MoReTe4 [Cm, No. 8] was studied in optB88-vdW (remark: doubtful: it relaxed to a cell whose proportions differ from the given one's by over 8%), where its volume equals 27.4 Å³ per atom.
LiSrP [P-62m, No. 189] was studied in PBEsol, where its density equals 3.201 g/cm³, its mean distance to the nearest neighbour equals 2.864 Å, its lattice constant a equals 7.243 Å, its lattice constant c equals 4.300 Å and its mean distance from the Sr site to its 15 nearest neighbours equals 3.367 Å.
CdTiO3 [Imma, No. 74] was studied in PBEsol, where its density equals 6.295 g/cm³, its mean distance to the nearest neighbour equals 2.002 Å, its lattice constant a equals 5.489 Å, its lattice constant b equals 7.558 Å, its lattice constant c equals 5.297 Å and its mean distance from the Cd site to its 5 nearest neighbours equals 2.304 Å. As measured, CdTiO3 (orthorhombic, Pnma) has a density of 6.5 g/cm³ (298 K).
6H-PbI2 was studied in r2SCAN+rVV10, where its bulk modulus equals 14 GPa. Experiment gives PbI2 (P-3m1) a bulk modulus of 15.3 GPa.
Within PBE, MgCd2ZnO4 [P3m1] is found to have a volume of 14.5 Å³ per atom.
Within PW91, MgAgZn2 [Fm-3m, No. 225] (under an applied pressure of 4 GPa) is found to have a density of states within about 0.2 eV of the Fermi level of 0.229 states/eV per atom and a mean Fermi velocity of 12.81 10⁵ m/s.
Ge4S5Se3 [Cm] was studied in PBEsol, where its energy of formation equals -0.20 eV per atom.
Within PBE, a sheet of NiBr2 (+2% uniaxial strain in its plane, at right angles to a shortest lattice vector) is found to have an ionization potential of 6.06 eV.
Within MACE-MPA-0 (machine-learned potential), YSc2GaN4 [P4/mmm, No. 123] is found to have a shear modulus (Hill average) of 109.2 GPa, a Young's modulus (Hill average) of 272.2 GPa, an elastic constant C11 of 329.1 GPa, an elastic constant C12 of 65.09 GPa, an elastic constant C13 of 116.6 GPa and an elastic constant C33 of 364.4 GPa.
Cu2ZnSnO4 [P-3m1, No. 164] (biaxially strained by +1.5% in the (0001) plane) was studied in SevenNet-0 (machine-learned potential), where its energy relative to the unstrained cell equals 2.374 meV/atom and its mean in-plane stress, positive in tension equals 1.844 GPa.
A15 Nb3Ir (biaxially strained by -1.2% in the (001) plane) was studied in PET-OMAD-S (machine-learned potential), where its energy relative to the unstrained cell equals 6.032 meV/atom and its mean in-plane stress, positive in tension equals -4.931 GPa.
Within PBEsol, MgZnSn2O6 [Cm, No. 8] is found to have an energy of formation of -1.86 eV per atom.
LiPSe2 [C2/m, No. 12] was studied in PBE, where its elastic Debye temperature equals 214.7 K.
PTaO4 [Cmcm, No. 63] was studied in WC (remark: doubtful: it includes the strain energy of another functional's geometry), where its energy of formation equals -2.18 eV per atom.
Within r2SCAN, SrTi2B2O7 [R32, No. 155] (remark: doubtful) is found to have a mean electron mass of 4.56 electron masses.
PtPd2IrSi4 [Pm, No. 6] was studied in PBEsol, where its volume equals 14.5 Å³ per atom.
Within rigid-ion Morse (force field), GeSi2O6 [C222, No. 21] (+1.6% (001) biaxial strain, out-of-plane dimension fixed) is found to have an energy relative to the unstrained cell of 6.254 meV/atom and a mean in-plane stress, positive in tension of 4.099 GPa.
LaPd5 [P6/mmm] was studied in PBEsol, where its energy of formation equals -0.54 eV per atom.
Within revPBE, MnFe6Co [I4/mmm] is found to have a net moment of 2.19 μB per atom.
Within PBE, hexagonal LaCl3 [P63/m] is found to have a calculated band gap of 3.82 eV. Measurements on it find a band gap of 7.0 eV.
Within PBEsol, tetragonal perovskite KNbO3 ([110] axis strained uniaxially by -1.5%) (remark: doubtful) is found to have a hole mass (harmonic mean over directions) of 1.464 m_e.
Within r2SCAN+rVV10, NaReO4 [I41/a, No. 88] (biaxially strained by +2.4% in the (001) plane) (remark: doubtful) is found to have a hole mass (harmonic mean over directions) of 3.324 m_e.
Within PET-MAD-S 1.6 (machine-learned potential), TaSi4C5 [Imm2, No. 44] (remark: without LO-TO splitting) is found to have a top optical phonon of 864 cm⁻¹.
Ca4InBi [P4mm, No. 99] was studied in PET-MAD-S 1.6 (machine-learned potential), where its bulk modulus equals 29 GPa.